Calculated properties

Crystal & Space group & Case & experiment & Theory & Result \\
\hline
WB₃P₅ & P6₃mc & no spin & - & DFT-r2SCAN & calculated smallest valence-to-conduction band separation at the same k-point 0.95 eV \\
Ca₄Fe₄O₁₁ & Pm & - & - & DFT-r2SCAN & calculated smallest valence-to-conduction band separation at the same k-point 0.86 eV \\
LaBi2O4Cl & P4/mmm & - & LaBi2O4Cl (P21/c): band gap = 2.79 eV (powder, optical absorption edge) & r2SCANh & calculated smallest valence-to-conduction band separation at the same k-point 2.78 eV; mass density 7.67 g/cm³; energy above the convex hull of competing phases -37 meV per atom \\
K₂LiYBi₂ & Ibam & - & - & DFT-HSE06 & calculated smallest valence-to-conduction band separation at the same k-point 1.33 eV \\
K4AgF5 & Immm & - & - & DFT-HSE06 & calculated smallest valence-to-conduction band separation at the same k-point 4.60 eV; mass density 3.23 g/cm³; energy above the convex hull of competing phases 8 meV per atom \\
Hg₂CdTe₃ & R3m & - & - & DFT-HSE06 & calculated smallest valence-to-conduction band separation at the same k-point 0.36 eV \\
K₂Ag₄Se₃ & C2/m & - & - & DFT-HSE06 & calculated smallest valence-to-conduction band separation at the same k-point 0.75 eV; mass density 5.36 g/cm³; energy above the convex hull of competing phases -9 meV per atom \\
EuYScZrO₆ & P2₁ & - & - & DFT-r2SCAN & calculated smallest valence-to-conduction band separation at the same k-point 0.74 eV \\
In2Se2S & Cm & - & - & DFT-HSE06 & calculated smallest valence-to-conduction band separation at the same k-point 1.74 eV \\
CdSb-type ZnSb & - & - & - & DFT-HSE06 & calculated smallest valence-to-conduction band separation at the same k-point 0.95 eV \\
I₆BrCl & P1̄ & - & - & DFT-HSE06 & calculated smallest valence-to-conduction band separation at the same k-point 1.85 eV \\
NiAs-type MgTe & P6₃/mmc & - & MgTe (F-43m): band gap = 3.6 eV; MgTe (phase not stated): density = 3.86 g/cm³ (hexagonal) & DFT-HSE06 & calculated smallest valence-to-conduction band separation at the same k-point 2.75 eV; mass density 4.83 g/cm³; energy above the convex hull of competing phases 51 meV per atom \\
CsSrCl₃ & Cmcm & - & - & DFT-PBE & calculated smallest valence-to-conduction band separation at the same k-point 5.22 eV \\
Na₂CoO₃ & Cmc2₁ & - & - & r2SCAN+U & calculated smallest valence-to-conduction band separation at the same k-point 1.68 eV \\
Ba₃In₂S₅Cl₂ & Imm2 & - & - & DFT-HSE06 & calculated smallest valence-to-conduction band separation at the same k-point 2.56 eV \\
LiBO2 & Cc & - & LiBO2 (P21/c): optical gap = 7.56 eV (vacuum-UV transmission cutoff) & DFT-r2SCAN & calculated smallest valence-to-conduction band separation at the same k-point 9.25 eV \\